[DFT-PBEsol] CuKPS₄ (I-4) (remark: doubtful: the smearing may have much effect on the result): maximum site-projected spin moment = 0.266 Bohr magnetons
[DFT (LDA)] AgCo₂Sn₄ (R-3m) (remark: doubtful): electronic density of states near the Fermi level (within about 0.2 eV) = 0.557 states/eV per atom
[DFT-PBEsol] CPZr₃ (Cmcm): formation energy = -1.15 eV per atom
[MACE-MPA-0 (machine-learned potential)] Ge₄Sc₃ (Cmcm) (remark: without LO-TO splitting): ω_max(Γ) = 265 cm⁻¹
[PET-MAD-S 1.6 (machine-learned potential)] Ag₅Sn₂ (P-1), (010) plane strained biaxially by +1.6%: mean atomic volume = 19.6 Å³ per atom
[MS2] O₄Sr₂Ta (I4/mmm), under uniaxial strain of +1.5% in the [100] direction: electronic density of states near the Fermi level (within about 0.2 eV) = 0.365 states/eV per atom
[DFT-PBEsol] Ga₂S₃ (gallium(III) sulfide) (I4₁md), under uniaxial strain of +2% in the [001] direction: mean atomic volume = 24.7 Å³ per atom [expt.: unstrained Ga2S3 (Cc): volume = 21.34 Å³/atom (294 K, diffraction)]
[DFT-r2SCAN] Al₂Au₂C₃ (R3m): mean atomic volume = 13.4 Å³ per atom